Calculations on 2H-SnS2 ((0001) biaxial strain, ε = -1.6%) with PET-OMat-S+D3(BJ) (machine-learned potential) yield a mean atomic volume of 22 Å³/atom.

With PET-MAD-S 1.6 (machine-learned potential), we obtain for PbC in P-6m2, No. 187 a mean atomic volume of 17 Å³/atom.

With PET-MAD-S 1.6 (machine-learned potential), we obtain for HgCdSSe in R3m, No. 160 ((0001) biaxial strain, ε = -3%) a mean atomic volume of 27 Å³/atom.

Calculations on Si with modified Tersoff (force field) yield a mean atomic volume of 20 Å³/atom. Experimentally, Si (Fd-3m) has a volume of 20.02 Å³/atom (298 K, diffraction).

Calculations on RuGe in Pm-3m, No. 221 with PET-OMat-S (machine-learned potential) yield a mean atomic volume of 14 Å³/atom.

Calculations on W3V2TiN6 in Imm2, No. 44 (+1.5% axial strain in the [001] direction) with PBE yield a mean atomic volume of 10 Å³/atom.

Calculations on hcp Fe in P6_3/mmc, No. 194 with r2SCAN yield a mean atomic volume of 10 Å³/atom. Experimentally, Fe (Im-3m) has a volume of 11.84 Å³/atom (diffraction).

With PBE+U, we obtain for γ-HMnO2 in P21/c (at 4 GPa) a mean atomic volume of 8 Å³/atom. When HMnO2 (P21/c) at ambient pressure is measured, the volume is 8.45 Å³/atom (diffraction).

Calculations on CsCl-type FeCo with EAM (force field) yield a mean atomic volume of 11 Å³/atom. Measurements on it find a volume of 11.66 Å³/atom (diffraction).

With PBE+D3(BJ), we obtain for Ga7InSe4S4 in Cm, No. 8 (-1% axial strain in the [010] direction) a mean atomic volume of 23 Å³/atom.

Calculations on Ga3In2As5 in R3m, No. 160 ((0001) biaxial strain, ε = +2%) with PBEsol yield a mean atomic volume of 26 Å³/atom.

With PBEsol, we obtain for TiZrO4 in Pc, No. 7 a mean atomic volume of 11 Å³/atom.

With MACE-MPA-0 (machine-learned potential), we obtain for Zn2HfSnO6 in R3 (+1.6% biaxial strain in the (10-10) plane) a mean atomic volume of 12 Å³/atom.

Calculations on InP with r2SCAN+D3(BJ) yield a mean atomic volume of 25 Å³/atom. As measured, it has a volume of 25.41 Å³/atom (diffraction).

With PBEsol, we obtain for MgZn3S4 in P3m1 a mean atomic volume of 20 Å³/atom.

Calculations on NiPt2Ge2 in Amm2, No. 38 (at a pressure of 2.5 GPa) with r2SCAN yield a mean atomic volume of 15 Å³/atom.

With PET-OMat-S (machine-learned potential), we obtain for AlCuNi in I4mm, No. 107 ((100) biaxial strain, ε = +2%) a mean atomic volume of 12 Å³/atom.

With PBEsol, we obtain for Ti7C3N4 in R3m (+0.75% biaxial strain in the (11-20) plane) a mean atomic volume of 10 Å³/atom.

Calculations on ReMoTe4 in P-6m2, No. 187 with rev-vdW-DF2 yield a mean atomic volume of 25 Å³/atom.

Calculations on B2 NiSi with r2SCAN yield a mean atomic volume of 11 Å³/atom. In the lab, NiSi (Pnma) shows a volume of 12.10 Å³/atom (diffraction).

With optB88-vdW, we obtain for PtHfS4 in P2/m, No. 10 a mean atomic volume of 21 Å³/atom.

Calculations on half-Heusler NiTiSi with MACE-MPA-0 (machine-learned potential) yield a mean atomic volume of 14 Å³/atom. When NiTiSi (Pnma) is measured, the volume is 13.19 Å³/atom (diffraction).

With PET-MAD-S 1.6 (machine-learned potential), we obtain for TlCu2Te2 in I4/mmm, No. 139 ((001) biaxial strain, ε = +1%) a mean atomic volume of 25 Å³/atom.

With PET-OMat-S (machine-learned potential), we obtain for KBO2 in Fd-3m, No. 227 a mean atomic volume of 10 Å³/atom. Experiment gives KBO2 (R-3c) a volume of 14.37 Å³/atom (diffraction).

With PBEsol, we obtain for GaInAs2 in P3m1, No. 156 a mean atomic volume of 25 Å³/atom.

Calculations on NiLu4Mg in F-43m, No. 216 with PBE yield a mean atomic volume of 25 Å³/atom.

Calculations on SrAl2TiO6 in P4/mmm with PBE yield a mean atomic volume of 10 Å³/atom.

Calculations on In2SrSe4 in Cccm, No. 66 with CHGNet 0.3.0 (machine-learned potential) yield a mean atomic volume of 31 Å³/atom.

Calculations on TaTe2 in P6_3mc, No. 186 with PBE+D3(BJ) yield a mean atomic volume of 25 Å³/atom. In experiments on TaTe2 (C2/m), the volume is 26.32 Å³/atom (diffraction).

With PBEsol, we obtain for CoRu6Mo3 in P3m1, No. 156 a mean atomic volume of 14 Å³/atom.

Calculations on GaInSb2N4 in P3m1, No. 156 with PBEsol yield a mean atomic volume of 17 Å³/atom.

Calculations on W2SSeTe2 in P3m1, No. 156 ((0001) biaxial strain, ε = -3%) with r2SCAN+D3(BJ) yield a mean atomic volume of 21 Å³/atom.